Simulation summary

| Compound | Space group | System | Theory | Remark | Result | experiment |
|---|---|---|---|---|---|---|
| Ruddlesden–Popper Sr₃V₂O₇ | - | - | DFT (PBE) | - | shear modulus μ 83.9 GPa; tensile modulus 211 GPa | - |
| Co₃Ni₂Rh | P-62m, #189 | - | DFT (r2SCAN) | - | formation energy per atom -0.02 eV atom⁻¹ | - |
| YBiTe3 | R-3m | - | r2SCAN+rVV10 | - | formation energy per atom -0.94 eV atom⁻¹ | - |
| InCr2O4 | Fd-3m | double counting: following, kelvin: 600 | PBEsol+DMFT at 600 K | - | share of the density of states projected onto magnetic ions at the poorer gap edge in dynamical mean-field theory (0 if there is no gap or a wide band sets it) 0.0 %; average long-lived magnetic moment of the Cr atoms from DMFT 3.0 μB | - |
| YAu₂Zn | Fm-3m, #225 | - | DFT (r2SCAN) | - | net magnetization 0.00 μB/atom | - |
| B20 CoSi | P213 | - | the RPA on formation and cohesion (on PBEsol's orbitals) | from ferromagnetic hcp Co | ΔEf^RPA -0.49 eV atom⁻¹ | formation enthalpy -100 kJ/mol (298 K) |
| EuLuAgTe₃ | Cmcm, #63 | - | r2SCAN+rVV10 | - | formation energy per atom -1.32 eV atom⁻¹ | - |
| BaAu₂SnS₅ | C222₁, #20 | - | DFT (r2SCAN) | - | calculated density 6.04 g/cc; formation energy with respect to competing phases 44 meV atom⁻¹; E_coh 3.75 eV atom⁻¹ | - |
| AgTiF6 | P-1 | - | DFT (PBE) | - | calculated density 3.53 g/cc; formation energy with respect to competing phases 7 meV atom⁻¹; E_coh 4.37 eV atom⁻¹ | - |
| K₂HfS₃ | Cmc2₁, #36 | - | DFT (PBE) | - | calculated smallest valence-to-conduction band separation at the same k-point 2.11 eV | - |
| Sr₂EuSbO₆ | R-3, #148 | - | PBEsol with Hubbard-I f levels | - | calculated Hubbard-I band gap, where it vanishes or is determined by a 4f level 3.3 eV | - |
| Cu₂CoO₄ | Fd-3m, #227 | - | r2SCAN+U | - | net magnetization 0.14 μB/atom | - |
| Co₂P (dicobalt phosphide) | P4/nmm, #129 | - | DFT (r2SCAN) | - | calculated density 7.61 g/cc; E_coh 4.64 eV atom⁻¹; density of states at the Fermi energy 0.351 per eV per atom | Co2P (Pnma): density 7.55 g/cm³ (X-ray) |
| LaMnO₃ (lanthanum manganite) | Imma, #74 | - | r2SCAN+U | - | formation energy per atom -3.01 eV atom⁻¹ | LaMnO3 (Pnma): formation enthalpy -1425 kJ/mol (298.15 K, experimental standard enthalpy) |
| CuScSe2 | P3m1 | - | r2SCAN+rVV10 | - | bulk modulus 79 GPa | - |
| CaTlSn2 | P4/mmm | - | DFT (r2SCAN) | - | net magnetization 0.00 μB/atom | - |
| NaTa2BS2 | R3m | - | DFT (r2SCAN) | - | net magnetization 0.00 μB/atom | - |
| PBrCl₃ | P2₁, #4 | - | r2SCAN+D4 | - | formation energy per atom -0.69 eV atom⁻¹ | - |
| Ra₇Rh₂O₁₁ | I4/mmm, #139 | - | DFT (PBEsol) | - | occupied O p-band center -2.38 eV | - |
| Y₂O₂Te (yttrium oxytelluride) | I4/mmm, #139 | - | DFT (PBE) | - | net magnetization 0.00 μB/atom | - |
| CuTaS₃ | P2₁/m, #11 | - | DFT (r2SCAN) | - | calculated density 5.51 g/cc; formation energy with respect to competing phases 22 meV atom⁻¹; E_coh 5.04 eV atom⁻¹ | - |
| RbNdBeO₃ | P6₃/mmc, #194 | - | the free ion's multiplets | - | 300 K effective moment of the f-block ion in the free-ion limit 3.7 μB | - |
| Rb₃Mn₂As₂F₁₃ | C2/m, #12 | - | r2SCAN+U | - | calculated density 4.01 g/cc; formation energy with respect to competing phases 27 meV atom⁻¹ | - |
| YCoN2 | I-42d | - | DFT (r2SCAN) | - | net magnetization 0.00 μB/atom | - |